Calculated properties

We ran r²SCAN on CsCl-type CoFe and found that its volume per atom is 11.5 Å^3/atom. As measured, CoFe (Pm-3m) has a volume of 11.66 Å³/atom (diffraction).
We ran GGA-PBEsol on a 2D slab of O3P2 and found that its ionization energy is 6.37 eV.
We ran AM05 on cubic BaZrO3 in Pm-3m (-1.5% biaxial strain in the (001) plane) and found that its volume per atom is 14.4 Å^3/atom. In the lab, unstrained BaZrO3 (Pm-3m) shows a volume of 14.73 Å³/atom (diffraction).
We ran HSE06@PBE on CdSbS2Br in C2/m (-3% uniaxial strain along [100]) and found that its calculated E_g^dir is 2.293 eV.